First-principles data

Tm2Ru3Ge5 (Ibam) | r2SCAN | V/N 17.2 Å^3/atom
TbPo (Fm-3m) | r²SCAN+rVV10 | V/N 31.2 Å^3/atom; vs experiment: volume = 30.58 Å³/atom (diffraction)
FrNa2NbO4 (I-42m) | r2SCAN | V/N 18.5 Å^3/atom
Ti3RhIr2 (Cmmm) | r2SCAN | V/N 14.8 Å^3/atom
MgCo4Ga11 (P2/m) | r2SCAN | V/N 15.4 Å^3/atom
Cs2OsS4 (P21/m) | r²SCAN+rVV10 | V/N 32.6 Å^3/atom
CsH (Cmcm) | r²SCAN+rVV10 | V/N 28.2 Å^3/atom; vs experiment: CsH (Fm-3m): volume = 32.40 Å³/atom (diffraction)
Sc4ZrO (C2/c) | r2SCAN | V/N 19.9 Å^3/atom
Ti3NbC (C2/m) | r2SCAN | V/N 14.9 Å^3/atom
La2MgIr4As3 (P-4m2) | r2SCAN | V/N 18.8 Å^3/atom
CaMg4Cu2 (P42/mnm) | r2SCAN | V/N 20.9 Å^3/atom
V3Rh (Cmcm) | r2SCAN | V/N 13.2 Å^3/atom; vs experiment: V3Rh (Pm-3n): volume = 13.54 Å³/atom (diffraction)